First-principles data

- Sc2HfPt9 (P4/mmm, No. 123), neutral vacancy on the Pt sublattice (VPt) (site 4 of 4), 24-atom cell: r²SCAN-L mean density of states in a window of roughly ±0.4 eV centred on E_F 0.515 states/eV per atom
- Fe2Ga2S5 (P63/mmc, No. 194): r²SCAN (remark: not the ground state) theoretical E_gap 0.00 eV
- SrCa2Zn2 (Cmmm, No. 65): SCAN+rVV10 theoretical E_gap 0.00 eV
- (110)-oriented MgIrZn surface (I4mm, No. 107), 17.8 Å film: r²SCAN+SOC workfunction 4.41 eV
- Sr2MgIr4Sb3 (C222), Pt substituting for Ir (site 1 of 3), 1 in 12: GGA-PBEsol mean density of states in a window of roughly ±0.4 eV centred on E_F 0.543 states/eV per atom
- Ba4Mg3Ag (P4/mmm, No. 123), In substitutional on Mg (InMg) (14-fold site), 1 in 12: r²SCAN+SOC (remark: doubtful: it includes the strain energy of another functional's geometry) substitutional energy -1.02 eV
- Cu2HgSiS2Se2 (Fmm2, No. 42): GGA-PBEsol theoretical direct gap E_g,dir 0.345 eV
- In9GaSn2 (P4/mmm): HSE mean density of states in a window of roughly ±0.4 eV centred on E_F 0.441 states/eV per atom
- RbZn2BO3Br2 (R32), neutral Br vacancy, 36-atom cell: HSE theoretical maximum gap around the Fermi energy 3.237 eV, theoretical highest occupied to lowest unoccupied eigenvalue gap 1.319 eV, total spin magnetic moment of the cell 1 μB, largest on-site spin moment 0.118 μB; vs expt.: undoped RbZn2BO3Br2 (R32): optical gap = 5.79 eV (UV absorption edge)
- W2ReS3Se3 (Cm, No. 8), freestanding sheet, 2 layers: MS-B86bl mean density of states in a window of roughly ±0.2 eV centred on E_F 0.497 states/eV per atom
- ScTi2NbC4 (Imma): HSE mean atomic volume 10.8 Å³/atom
- L1₂-ordered Pt3Ag, Fe substitutional on Ag (FeAg), 1 in 8: AM05 (remark: doubtful: it includes the strain energy of another functional's geometry) substitutional energy -0.84 eV